DFT results

GGA-PBEsol gives RhRuSr2Si2 [P-4m2] an atomic volume of 22.5 A^3/atom.
r2SCAN-L gives ZnCa2Si [Amm2] an atomic volume of 24.9 A^3/atom.
In experiments on Nb2Ca2O7 (Pna21), the volume is 12.73 Å³/atom (293 K, diffraction). GGA-PBEsol predicts that Nb2Ca2O7 [Cmc2_1] has an atomic volume of 12.9 A^3/atom.
GGA-PBEsol predicts that AlCsSeS [Ama2] has an atomic volume of 35.0 A^3/atom.
GGA-PBEsol gives ordered In0.5Al0.5P0.5Sb0.5 [Pmm2] (at 1 gigapascals) an atomic volume of 26.5 A^3/atom.
GGA-PBEsol predicts that AuGaTe2 [I-42d] (+2.4% uniaxial strain along [110]) has an atomic volume of 29.7 A^3/atom.
mBEEF gives ScPtPd2 [P4/mmm] (at 10 GPa) an atomic volume of 14.7 A^3/atom.
GGA-PBEsol predicts that Cu8Ir [I4/mmm] has an atomic volume of 11.7 A^3/atom.
HSE gives SnCd4S5 [I4/mmm] (at 2 gigapascals) an atomic volume of 20.6 A^3/atom.
When PtS2 (P-3m1) at ambient pressure is measured, the volume is 18.26 Å³/atom (diffraction). SCAN+rVV10 predicts that 1T-PtS2 [P-3m1] (at 1.5 gigapascals) has an atomic volume of 17.8 A^3/atom.
In experiments on SO2 (Aea2), the volume is 18.45 Å³/atom (143 K, diffraction). optPBE-vdW predicts that SO2 [C2/c] has an atomic volume of 14.2 A^3/atom.
When HgSe (F-43m) is measured, the volume is 27.98 Å³/atom (diffraction). MACE-MPA-0+D3(BJ) (machine-learned potential) gives cinnabar-type HgSe an atomic volume of 26.3 A^3/atom.